Calculated properties

HSEsol gives MgNbNi2 (P4/mmm) an atomic volume of 13.4 Å^3/atom. In experiments on SnCu (P63/mmc), the volume is 19.33 Å³/atom (diffraction). r2SCAN predicts that SnCu (Cmcm, No. 63) has an atomic volume of 18.2 Å^3/atom.